First-principles data

## cubic LiRa$_2$ReO$_6$ [Fm$\bar{3}$m]
HSE results
crystallographic density D$_x$: 8.673 g/cm³
mean distance to the closest neighbouring atom: 2.131 angstrom
lattice parameter a: 8.280 angstrom
⟨d$_{NN}$⟩ (Li site, 6-fold coordination): 2.257 angstrom

## Cs2NaScCl6 double perovskite [Fm-3m], on the lattice of Cs2NaTbCl6
PBEsol+U+D3(BJ) results
remark: doubtful
electron band mass: 2.86 mₑ

## rhombohedral ordered Cd$_{0.25}$Hg$_{0.75}$Te [R3m]
r²SCAN results
average volume per atom: 35.5 Å3/atom

## tetragonal Ba$_2$CoNaN [P4/mmm]
r²SCAN results
enthalpy of formation: -0.12 eV per atom

## orthorhombic Mn$_2$Fe$_3$Pt$_2$Co [Pmm2]
GGA-PBEsol results
remark: doubtful
net magnetization: 2.19 μB per atom

## orthorhombic Au$_2$GaSn$_2$ [Cmc2$_1$]
GGA-PBEsol results
average volume per atom: 23.7 Å3/atom

## trigonal NaLi$_2$AcP$_2$ [P$\bar{3}$m1]
HSE results
optical absorption threshold at 10 per micron: 2.203 eV
reflectance R at λ = 589 nm: 31.61 %
n at 589 nm: 3.530
absorption index k at 589 nm: 0.351
n at 193 nm: 2.125
absorption index k at 193 nm: 2.358

## trigonal V$_2$W$_2$S$_7$Te [P3m1], on the lattice of Nb2W2S7Te
LDA results
theoretical energy band gap: 0.00 eV

## orthorhombic CdSnO$_2$ [Pmm2], at 8 GPa
rVV10 results
harmonic average of the effective mass of holes over crystal directions: 0.319 mₑ

## Ti4ReSe8 [C2/m]
PBEsol+DMFT results
maximum long-time d-shell magnetic moment in the paramagnetic phase: 0.147 Bohr magnetons
instantaneous d-shell moment (maximum over sites): 1.551 Bohr magnetons
mass enhancement m*/m: 1.118

## Ca3SeTe2 [P-3m1]
GGA-PBEsol results
θ$_D$ from the mean sound velocity: 273.1 K

## Si6CSn4Ge [P1], -1.5% biaxial strain in the (010) plane
LDA results
density of states within about 0.4 eV of the Fermi energy: 0.084 states/eV per atom
strain energy: 5.445 meV per atom
average in-plane normal stress (+ tensile, − compressive): -2.736 GPa

## ZrMoSi2C4 [P3m1], P3m1 order with 10% unlike pairs
AM05 results
remark: doubtful: it includes the strain energy of another functional's geometry
enthalpy of formation: 0.12 eV per atom

## tetragonal Sc$_3$CoIn$_2$ [P4/mmm], at 5 GPa
TASK results
net magnetization: 0.04 μB per atom

## monoclinic ZnN$_6$ [C2], +1.6% biaxial strain in the (010) plane
CHGNet 0.3.0 (machine-learned potential) results
strain energy: 0.404 meV per atom
average in-plane normal stress (+ tensile, − compressive): 0.237 GPa

## CrAsS4 [C2/m], started as C2/m (form 2)
rVV10 results
average volume per atom: 19.2 Å3/atom

## cubic VCd$_3$ [Pm$\bar{3}$m], -1.5% uniaxial strain along [110], other dimensions held
BEEF-vdW results
remark: not the ground state
net magnetization: 0.75 μB per atom

## 87R-SiC, -1.5% uniaxial strain along [1-100]
Tersoff (force field) results
average volume per atom: 10.3 Å3/atom
lab value: unstrained SiC (R3m): volume 10.36 Å³/atom (diffraction)

## KScRu2O6 [P4/mmm], at 6 GPa
GGA-PBEsol results
density of states within about 0.2 eV of the Fermi energy: 0.575 states/eV per atom

## orthorhombic AuS$_2$TaO$_7$ [Cmcm], on the lattice of AgS2TaO7
HSE06+D3(BJ) results
theoretical smallest direct gap: 2.924 eV
median of the energy distribution of optical transitions: 9.100 eV

## rhombohedral MgCd$_4$S$_3$Te$_2$ [R3m], +3% uniaxial strain along [0001]
r²SCAN results
theoretical smallest direct gap: 0.408 eV

## orthorhombic RbKC$_2$O$_2$ [Cmcm], -3% uniaxial strain along [010]
LDA results
remark: doubtful
harmonic average of the effective mass of holes over crystal directions: 2.392 mₑ

## RbKAuBr4 [Pmmm]
GGA-PBEsol results
enthalpy of formation: -1.19 eV per atom

## Ga2TeS [P3m1], P3m1 order with 33% unlike pairs
MS-B86bl results
remark: doubtful: it includes the strain energy of another functional's geometry
ΔE vs. P63mc order: 0.094 meV per atom

## tetragonal Nb$_4$C$_5$ [I4/m]
GGA-PBEsol results
average volume per atom: 11.9 Å3/atom

## cubic AuSnBi [P$\bar{4}$3m]
r²SCAN results
remark: doubtful
density of states within about 0.4 eV of the Fermi energy: 0.484 states/eV per atom

## hexagonal HfCo$_3$B$_2$ [P6/mmm]
r2SCAN+rVV10 results
density of states within about 0.2 eV of the Fermi energy: 0.399 states/eV per atom

## trigonal FeCu$_3$C$_6$N$_6$ [P$\bar{3}$1m], on the lattice of FeAg3C6N6
PBEsol+DMFT results
maximum long-time d-shell magnetic moment in the paramagnetic phase: 0.916 Bohr magnetons
instantaneous d-shell moment (maximum over sites): 1.653 Bohr magnetons

## monoclinic ordered In$_{0.5}$Al$_{0.5}$S [Cm]
GGA-PBEsol results
min. optical phonon freq. at Γ (imag. as negative): 28.99 1/cm

## rhombohedral CsTmS$_2$ [R$\bar{3}$m], -1% biaxial strain in the (0001) plane
GGA-PBEsol results
net magnetization: 0.50 μB per atom

## hexagonal CaZnGe [P6$_3$/mmc]
PBEsol+SOC results
theoretical energy band gap: 0.00 eV

## LaGdNi4Ga2 [P-6m2], at 8 GPa
HSE results
density of states within about 0.2 eV of the Fermi energy: 0.438 states/eV per atom
near-E$_F$ spin polarization: -1.59 %
maximum local spin moment: 7.068 Bohr magnetons